Simulation summary

| Compound | Space group | Functional | Result | measured |
|---|---|---|---|---|
| SrCo2H7 | Cmmm | r2SCAN | volume per atom 8.1 A^3/atom | - |
| Li1 Sn2 Te3 | C2/c | r2SCAN | total magnetic moment per atom 0.00 Bohr magnetons per atom | - |
| CrTiF5 | C2/c | r2SCAN | calculated density 3.35 g cm⁻³; energy above the lowest-energy combination of other phases 36 meV/atom; E_coh 5.03 eV atom⁻¹ | - |
| Sr4Ni11O25 | P-1 | r²SCAN+rVV10 | heat of formation -1.47 eV atom⁻¹ | - |
| B1 Be2 Li1 O4 | Pmn2_1 | r2SCAN | computed smallest direct gap 8.76 eV | - |
| As2 Be3 Ca2 Si1 | P6_3/mmc | r2SCAN | volume per atom 18.1 A^3/atom | - |
| KNi2Sb2 | C2/m | r2SCAN | volume per atom 23.8 A^3/atom | - |
| Ca2 Pb1 | Pnma | HSE06 | computed band gap 0.28 eV | band gap 0.46 eV (temperature dependence of resistivity) |
| Mn1 P1 Ru1 | P-62m | PBE | heat of formation -0.48 eV atom⁻¹ | - |
| Co4 Li1 Y1 | F-43m | r2SCAN | volume per atom 14.0 A^3/atom | - |
| As3 Ba2 Cr4 Si1 | P4mm | PBE | heat of formation -0.40 eV atom⁻¹ | - |
| Ac6 Co1 Ge1 In1 | Immm | r2SCAN | computed band gap 0.00 eV | - |
| LiFe(PO4)(OH) | P-1 | spin-polarised G0W0@r²SCAN | energy separation from the CBM up to the lowest empty d state in one-shot GW on r2SCAN 0.00 eV | - |
| Cl4 Nb1 | C2/m | PBE | heat of formation -1.35 eV atom⁻¹ | Cl4 Nb1 (orthorhombic): formation enthalpy -694.5 kJ/mol (298 K) |
| F6 Mn1 Na1 V1 | P-31c | PBE | computed band gap 0.30 eV | - |
| B1 Ir1 Li1 | Fddd | PBE | heat of formation -0.31 eV atom⁻¹ | - |